{"formula": "Sb4Se3Te3", "sg": "Pm", "case": "sheet, 1 layer", "xc": "HSE06@PBE", "computed Eg^dir [eV]": 1.286}
{"formula": "MgHg2S2Se(11-20) surface", "sg": "P3m1, #156", "case": "6.3 Å film", "xc": "PBEsol", "computed Eg^dir [eV]": 1.337}
{"formula": "Li4NF(001) surface", "sg": "I4_1/a, #88", "case": "9.8 Å film", "xc": "HSE06", "computed Eg^dir [eV]": 1.738}
{"formula": "Ga3As2Sb", "sg": "Imm2", "case": "(010) surface, 6.3 Å film", "xc": "PBE+D3(BJ)", "remark": "doubtful: the gap is so narrow that the bands may be crossed or inverted", "computed Eg^dir [eV]": 0.754}
{"formula": "t-ZrO2(100) surface", "case": "5.4 Å film", "xc": "r2SCAN+rVV10", "computed Eg^dir [eV]": 3.025, "experiment": "ZrO2 (tetragonal, P42/nmc): smallest direct gap = 5.87 eV (film, nanostructure, 5 nm layers in Al2O3 nanolaminate, Al2O3 absorption subtracted, optical transmission and reflection)"}
{"formula": "ordered Sr0.5Ca0.5Te(110) surface", "sg": "P4/mmm, #123", "case": "16.2 Å film", "xc": "r²SCAN", "computed Eg^dir [eV]": 2.175}
{"formula": "InAlNSb(11-20) surface", "sg": "R3m, #160", "case": "3.8 Å film", "xc": "PBE", "computed Eg^dir [eV]": 1.637}
{"formula": "ordered Sn0.5Si0.5O2(010) surface", "sg": "Cmmm, #65", "case": "12.9 Å film", "xc": "HSE06@PBE", "computed Eg^dir [eV]": 3.352}
{"formula": "GeSi2N4(010) surface", "sg": "P2_1/m, #11", "case": "7.4 Å film", "xc": "PBE0@PBE", "computed Eg^dir [eV]": 3.011}
{"formula": "scheelite-type PbWO4", "sg": "I41/a", "case": "(001) surface, 6.1 Å film", "xc": "HSE06@PBE", "computed Eg^dir [eV]": 4.981, "experiment": "bulk PbWO4 (I41/a): band gap = 4.7 eV (thermoluminescence and photocurrent)"}
{"formula": "AlIn5As6(010) surface", "sg": "Cm, #8", "case": "6.4 Å film", "xc": "PBE", "computed Eg^dir [eV]": 0.765}
{"formula": "ZnSe(110) surface", "case": "12.0 Å film", "xc": "PBEsol", "computed Eg^dir [eV]": 1.700, "experiment": "bulk ZnSe (F-43m): band gap = 2.58 eV (298 K)"}
{"formula": "rock-salt NaBr(110) surface", "case": "10.6 Å film", "xc": "PBEsol", "computed Eg^dir [eV]": 3.539, "experiment": "bulk NaBr (Fm-3m): band gap = 7.1 eV"}
{"formula": "SnGeTe2", "sg": "Cm", "xc": "HSE06@PBE", "remark": "doubtful: the step to a band edge, which was taken from another method's bands, may not hold here", "computed Eg^dir [eV]": 0.430}
{"formula": "Al2GeSiO7", "sg": "Cm", "case": "(010) surface, 11.8 Å film", "xc": "PBE+D3(BJ)", "computed Eg^dir [eV]": 3.036}
{"formula": "SnGe4STe4", "sg": "Cm, #8", "xc": "HSE06@PBE", "computed Eg^dir [eV]": 0.591}